| Compound | Symmetry | System | Theory | Remark | Result | experiment |
|---|---|---|---|---|---|---|
| EuLi<sub>2</sub>Ag<sub>3</sub> intermetallic | Cmmm | - | DFT-PBEsol | - | energy of formation -0.23 eV per atom | - |
| Fe<sub>3</sub>Ni<sub>5</sub> intermetallic | Pmm2 | under biaxial strain of -0.5% in the (001) plane | DFT-PBE | - | longest distance from Ni to its first shell of neighbours 2.599 Å; strain normal to the (001) plane 0.403 % | - |
| Sn<sub>3</sub>Si<sub>5</sub> (tin silicide) | Cmm2 | - | GFN1-xTB (tight binding) | without LO-TO splitting | top optical phonon 462 cm⁻¹ | - |
| YSc<sub>2</sub>N<sub>3</sub> (yttrium scandium nitride) | I4/mmm | - | rev-vdW-DF2 | without LO-TO splitting | top optical phonon 578 cm⁻¹ | - |
| HfNbC<sub>2</sub> (hafnium niobium carbide) | P4/mmm | under biaxial strain of +1.5% in the (001) plane | DFT (LDA) | - | density of states within about 0.2 eV of the Fermi level 0.304 states/eV per atom; mean Fermi velocity 7.004 10⁵ m/s | - |
| WCrCN | P3m1 | - | DFT-PBEsol | - | volume 9.2 Å³ per atom | - |
| Mg2Pb | Fm-3m | - | DFT-r2SCAN | - | volume 26.4 Å³ per atom | volume = 26.38 Å³/atom (293 K, diffraction) |
| TaVSi2 | R-3m | - | revPBE | - | density of states at the Fermi level 0.758 states/eV per atom; mean Fermi velocity 4.322 10⁵ m/s | - |